First-principles data

| Crystal | Space group | System | Functional | Result | measured |
|---|---|---|---|---|---|
| HfGeSe | P4/nmm | - | PET-OMAD-S (machine-learned potential) | volume 18.3 Å³/atom | volume = 18.61 Å³/atom (diffraction) |
| IrRhPt10 | I4/mmm | +3% (001) biaxial strain, out-of-plane dimension fixed | PBEsol | density of states within about 0.4 eV of the Fermi level 1.573 states/eV per atom; energy relative to the unstrained cell 48.45 meV/atom; mean in-plane stress, positive in tension 15.88 GPa | - |